Within DFT-HSE06, cubic ordered InP<sub>0.25</sub>As<sub>0.75</sub> [P-43m, No. 215] (+1.6% uniaxial strain along [111]) is found to have a calculated minimum direct band gap of 0.334 eV.
A15 V<sub>3</sub>As (+1.5% biaxial strain in the (110) plane, other dimensions held) was studied in DFT-PBE, where its lowest optical phonon frequency at Γ (imaginary shown as negative) equals 136.4 1/cm.
Within PBE+U, Rb2VF7 [Pmmn] is found to have a length of lattice vector a of 5.856 Å, a length of lattice vector b of 5.983 Å and a length of lattice vector c of 10.49 Å.
Cr3FeAs4 [P2/m] was studied in DFT-PBEsol, where its density of states within about 0.2 eV of the Fermi energy equals 0.683 states/eV per atom, its spin polarization near the Fermi level equals 6.49 % and its largest local spin magnetic moment μ<sub>spin</sub> equals 2.406 μB.
Within vdW-DF-cx, orthorhombic ordered Hf<sub>0.5</sub>Ti<sub>0.5</sub>Si [Cmmm, No. 65] is found to have a ΔE<sub>f</sub> of -0.53 eV atom⁻¹.
Within DFT-r2SCAN, trigonal ordered CdS<sub>0.5</sub>Se<sub>0.5</sub> [P3m1, No. 156] (remark: doubtful: it includes the strain energy of another functional's geometry) is found to have an energy relative to the Pmc21 ordering of 4.070 meV atom⁻¹.
orthorhombic W<sub>3</sub>Re intermetallic [Immm, No. 71] (-0.8% uniaxial strain along [010]) was studied in DFT-r2SCAN, where its d<sub>max</sub> from W to its first coordination shell equals 2.755 Å and its average transverse strain equals 0.237 %.
Within DFT-r2SCAN, orthorhombic ordered Sn<sub>0.5</sub>Ge<sub>0.5</sub> [Imm2, No. 44] is found to have a d<sub>max</sub> from Sn to its first coordination shell of 2.787 Å.
PbFCl-type SrFCl (-2.4% biaxial strain in the (001) plane) was studied in DFT-PBEsol, where its lowest optical phonon frequency at Γ (imaginary shown as negative) equals 105.0 1/cm, its mean clamped-ion dielectric constant equals 3.024, its orientationally averaged refractive index in the long-wavelength limit equals 1.739 and its n<sub>e</sub> − n<sub>o</sub> equals -0.022. Measurements on unstrained SrFCl (P4/nmm) find an electronic permittivity of 2.645 (along c) and a refractive index of 1.651 (at 589 nm, middle principal value).
Within DFT-PBEsol, tetragonal calcium iron arsenide (CaFe<sub>2</sub>As<sub>2</sub>) [I4/mmm, No. 139] (on the lattice of CaPd2As2) is found to have an average nearest-neighbor distance ⟨d<sub>NN</sub>⟩ of 2.566 Å and a mean distance between the iron site and the 4 closest atoms of 2.378 Å.
Within PBE0, trigonal magnesium cadmium zinc oxide (MgCdZnO<sub>3</sub>) [P3m1, No. 156] (-0.75% uniaxial strain along [1-100]) is found to have a calculated electronic band gap of 3.21 eV.
Within DFT-PBEsol, tetragonal barium titanium tantalum oxide (Ba<sub>2</sub>TiTaO<sub>6</sub>) [P4/mmm, No. 123] (-3% biaxial strain in the (110) plane) is found to have a cell volume per atom of 12.7 Å^3/atom.